Formula, Symmetry, System, Method, Remark, Result, measured
IF5, I4, -, vdW-DF-cx, -, volume 17 Å3/atom, IF5 (C2/c): volume = 15.91 Å³/atom (diffraction)
As2NdRh2, "P4/nmm, #129", -, r2SCAN, 4f moments left out, magnetic moment 0.0 Bohr magnetons per atom, -
CaNaO4V, "Cmcm, #63", -, r2SCAN, -, D_calc 3.05 g/cm^3; cohesive energy (E_coh) 5.59 eV atom⁻¹, -
"Ga-doped SiGe (25% Ge, [Ga] = 10^19.85 cm⁻³) grown at 900 °C", -, -, r²SCAN, -, log₁₀ of the hole density in cm⁻³ 19.85; acceptor energy level 0.0320 eV; dopant chemical potential relative to saturation -0.280 eV, -
"SiC: 4H-SiC with 1 B, 2 C and 1 O added, and 1 Si removed, in charge state −1, structure 1d3525", -, -, PBEsol, -, energy change from the start -0.35 eV, -
Mg2(F₂-bdc)(bdc)(dabco), -, -, PBE-D4, -, NF3 binding energy (BE) 16.6 kJ/mol; D_calc 0.728 g/cm^3; largest cavity diameter 9.18 angstrom; pore limiting diameter 7.4 angstrom, -
Ag2Cl6Te, "P-31m, #162", -, DD-r²SCANH with spin-orbit coupling, -, offset of the lowest direct gap above the band gap computed with DD-r²SCANH 0.20 eV, -
ThTe2, Pnma, (102) surface, r²SCAN+rVV10, -, surface energy γ 0.6 J/m^2, -
CInRh3, "Pm-3m, #221", (100) slab, r2SCAN, -, H2 adsorption energy ΔE_ads in the molecular state from r2SCAN -0.66 eV, -
Br5InPb2, "I4/mcm, #140", -, r²SCAN+rVV10, -, volume 31 Å3/atom, -
Ba5O11W2, "Immm, #71", -, r²SCAN+rVV10, -, formation energy per atom -2.9 eV atom⁻¹, -
"HF with O=C(O)C1(F)CC1, 200 °C, 10000 Pa", -, -, PBE-D3, "the pressure is the additive's, beside 1,000 Pa of HF", additive-assisted transition-state energy on nitride -0.57 eV; share of the nitride etch rate (ER) from the helper molecule 0.96; base-10 logarithm of the etch rate of the nitride in nm/min 0.73; log10 of the selectivity ratio in favor of nitride 4.93, -